Al2AsSb (R3m) / MACE-MPA-0+D3(BJ) (machine-learned potential) / VRH shear modulus G 28.32 GPa / polycrystalline Young's modulus (Hill) 74.86 GPa / C11 112.5 GPa / C12 48.04 GPa / C13 45.61 GPa / C33 126.5 GPa
SrRuO3 (Pnma), +1.2% biaxial strain in the (100) plane / r2SCAN / cell volume per atom 12 A^3/atom [expt.: unstrained SrRuO3 (Pnma): volume 12.08 Å³/atom (diffraction)]
K5NiP2 (P63/mmc) / PBE / a-axis length 5.661 Å / cell length c 18.32 Å
ferroelectric LiNbO3 (R3c), at 6 GPa / PBEsol (remark: doubtful) / mh* (harmonic average over directions) 1.703 m_e
ZrSnSe4, sheet, on the lattice of ZrSnS4 / LDA / N(E) within ~0.2 eV of EF 0.205 states/eV per atom
Pt2GeSi (Pmc21), +3% biaxial strain in the (001) plane / SCAN / calculated energy gap 0.0 eV
PbHg5S2Se4 (Cm) / PBEsol / E_f -0.2 eV per atom
CdZn2O3 (P3m1), +1% biaxial strain in the (0001) plane / PBE / energy relative to the unstrained structure 1.227 meV/atom / half-trace of the in-plane stress tensor (compression negative) 1.539 GPa
GaAlO3 (Cm) / MACE-MPA-0+D3(BJ) (machine-learned potential) / cell volume per atom 10 A^3/atom
rock-salt titanium mononitride, +2% biaxial strain in the (110) plane / MEAM (force field) (remark: without LO-TO splitting) / highest phonon wavenumber at q = 0 (without LO–TO splitting) 542 cm-1
CsFeS2 (Immm), +3% biaxial strain in the (001) plane / PBEsol / largest local magnetic moment (spin contribution) 2.837 μB
LiAlVP3 (Ama2) / LDA / N(E) within ~0.4 eV of EF 0.401 states/eV per atom
NbO (niobium(II) oxide) (Pm-3m), +2% biaxial strain in the (001) plane, other dimensions held / PBEsol / average nearest-neighbor distance 2.110 Å / distance from niobium to the closest atom in its first coordination shell 2.096 Å / distance from Nb to its farthest first-shell neighbor 2.138 Å
Ba2SrSi6 (P-3m1), -0.75% biaxial strain in the (10-10) plane / PET-OMAD-S (machine-learned potential) / energy relative to the unstrained structure 0.628 meV/atom / half-trace of the in-plane stress tensor (compression negative) -0.564 GPa
Cu2ZnSnSe4 (I-42m), -0.8% biaxial strain in the (001) plane / LDA / cell volume per atom 22 A^3/atom [expt.: unstrained Cu2ZnSnSe4 (I-42m): volume 22.93 Å³/atom (diffraction)]
MoO3, sheet, +1% uniaxial strain in its plane, at right angles to a shortest lattice vector, other dimensions held / PBE / EA 6.5 eV